Simulation summary

crystal; symmetry; case; functional; remark; result; experiment
Sr2LaBiAlO4; P4/nmm; -; DFT-r2SCAN; -; bulk elastic modulus 83 GPa; -
LaLu₃Ti₄O₁₄; No. 155; -; DFT-PBEsol; -; net spin moment 0.00 μ_B/atom; -
NiIrSi; F-43m; (111) surface, no spin; DFT-r2SCAN; -; surface energy 2.08 J/m²; -
Sr₂CuO₂Cl(0001) slab; No. 166; -; r²SCAN+rVV10; may be polar; surface energy 1.58 J/m²; -
Te3Se; C2/m; (20-3) surface; r²SCAN+rVV10; -; surface energy 0.28 J/m²; -
La₂MgSiO₆(101̄4) slab; No. 148; -; DFT-PBEsol; -; surface energy 1.21 J/m²; -
LiAl₂AsSe₂; No. 119; -; r²SCAN+rVV10; -; enthalpy of formation -1.02 eV per atom; -
CuAu2TaTe4; P-42c; (201) surface; DFT-r2SCAN; may be polar; surface energy 0.46 J/m²; -
Sr₃PbSeS₃; No. 123; -; r²SCAN+rVV10; -; "shear modulus G 32 GPa; elastic modulus (E) 81 GPa"; -
CaBi₂O₄; No. 12; -; r²SCAN+rVV10; -; mean atomic volume 16.9 Å³ per atom; -
LiHf3N4; Pm-3m; -; r²SCAN, from the Fermi surface; -; average unscreened plasma frequency 5.35 eV; -
GeP₃; No. 166; -; r²SCAN+rVV10, at 300 K with vibrations; -; V(300 K) from r2SCAN with phonon contributions 18.02 Å³ per atom; volume = 17.81 Å³/atom (diffraction)
2H-BaNiO₃; No. 194; temperature: 300; r²SCAN+U+rVV10; -; κL along c at 300 K (r2SCAN+U, phonon BTE) 44.13 W/mK; -
CdTiO₃; No. 161; -; DFT-r2SCAN; -; mean atomic volume 11.3 Å³ per atom; CdTiO3 (Pna21): volume = 11.03 Å³/atom (diffraction)
PdBi₂; No. 139; spin-orbit: if heavy; the Boltzmann equation for a metal (on r²SCAN's electron-phonon coupling, with PBEsol's spin-orbit correction); -; "phonon contribution to the electrical resistivity at 300 K at the r2SCAN level, with any spin-orbit coupling (SOC) correction included 96.64 μΩ-cm; phonon-limited electrical resistivity at 300 K in the lowest-resistivity direction 86.89 μΩ-cm; ratio of the resistivity along the least conductive direction to that along the most conductive 1.43; conduction-electron mean free path at 300 K calculated with r2SCAN plus any correction for spin-orbit interaction 1.8 nm; τ_Drude (300 K, r2SCAN, SOC-corrected where applicable) 2.2 fs; r2SCAN resistivity of a square wire of width 8 nm at 300 K, including any spin-orbit correction 93.0 μΩ-cm"; -
Be₆B₂S; No. 71; temperature: 300, grain: 20; Boltzmann equation in PET-MAD, on a structure that the potential relaxed and DFT didn't; "without scattering by electrons; metallic, and in good metals electrons carry most of the heat; the lattice part leaves out scattering by electrons, so may be too high"; "directionally averaged lattice contribution to the thermal conductivity at 300 K (MLFF + BTE) 10.11 W/mK; phonon thermal conductivity in the direction of highest conductivity at 300 K from Boltzmann transport calculations with an ML potential 12.75 W/mK; lowest principal lattice thermal conductivity (LTC) at 300 K from a phonon BTE calculation with a machine learning potential (MLP) 8.02 W/mK; lattice thermal conductivity anisotropy ratio κ_max/κ_min at 300 K (BTE, machine-learned potential) 1.59; MLIP-BTE average κ_lat at 300 K with no isotope scattering 10.18 W/mK; MLIP lattice thermal conductivity in the a direction at 300 K from the phonon BTE 12.75 W/mK"; -